Simulation summary

DFT (PBE) run on KScCd2F8 in Cm, -0.75% uniaxial strain along [010] finished: volume = 19.5 Å³/atom
PET-OMAD-S (machine-learned potential) run on matlockite (PbFCl), -2% (100) biaxial strain finished: volume = 19.5 Å³/atom [measured: unstrained PbFCl (P4/nmm): volume 20.40 Å³/atom (diffraction)]
r2SCAN+D3(BJ) run on Cs3AuTe in P63/mmc, at 4 GPa finished: volume = 45.1 Å³/atom
RPBE run on chalcopyrite BeGeP2, +1.5% axial strain in the [001] direction finished: volume = 18.3 Å³/atom
DFT (PBEsol) run on PbSi7 in Cm, #8 finished: volume = 22.0 Å³/atom
r2SCAN meta-GGA run on Hg3ZnCdSeTe4 in Cm, +2.4% biaxial strain in the (010) plane finished: volume = 33.6 Å³/atom
PBE+D3(BJ) run on AlB7N4P4 in Pmm2, #25 finished: volume = 12.2 Å³/atom
DFT (PBEsol) run on Ge2BiSb3Te8 in Cm, #8, at p = 1 GPa finished: volume = 28.8 Å³/atom